Calculated properties

Crystal & Space group & Case & Method & Remark & Result & measured \\
\hline
CuAgMg$_{4}$ & I422, tetragonal & - & TM & - & ΔH$_{f}$ -0.05 eV/atom & - \\
SnPb$_{2}$SSe$_{2}$ & Imm2, orthorhombic & - & rev-vdW-DF2 & doubtful: the gap is so narrow that the bands may be crossed or inverted & computed electronic band gap 0.07 eV & - \\
Al$_{2}$Mn$_{2}$Ge & P$\bar{3}$m1, trigonal & - & GGA-PBEsol & - & near-Fermi-level density of states (DOS, window half-width ≈ 0.2 eV) 0.625 states/eV per atom; spin polarization near the Fermi level 18.99 %; modulus of rigidity (Hill average) 66.13 GPa; VRH Young's modulus 169.3 GPa; elastic constant C$_{11}$ 230.8 GPa; elastic constant C$_{12}$ 133.2 GPa & - \\
Co$_{2}$CeP$_{2}$ & I4/mmm, tetragonal & - & PBEsol+SOC & - & magnetic moment per atom 0.24 μB per atom & - \\
Al2BP2As & P3m1 & - & GGA-PBEsol & - & V/N 18.2 Å³ per atom & - \\
TaWMo & Amm2 & - & SevenNet-0 (machine-learned potential) & - & ΔH$_{f}$ -0.20 eV/atom & - \\
NiRhCaSi$_{2}$ & I$\bar{4}$m2, tetragonal & +2.4% uniaxial strain along [110], other dimensions held & HSEsol & - & near-Fermi-level density of states (DOS, window half-width ≈ 0.2 eV) 0.442 states/eV per atom; strain energy 5.069 meV per atom; uniaxial stress (tension positive) 3.822 GPa & - \\
LaOBr & P4/nmm & at 1 GPa & HSE & - & computed E$_{g}$^dir 5.258 eV & LaOBr (P4/nmm) at ambient pressure: band gap 5.35 eV (powder, diffuse reflectance) \\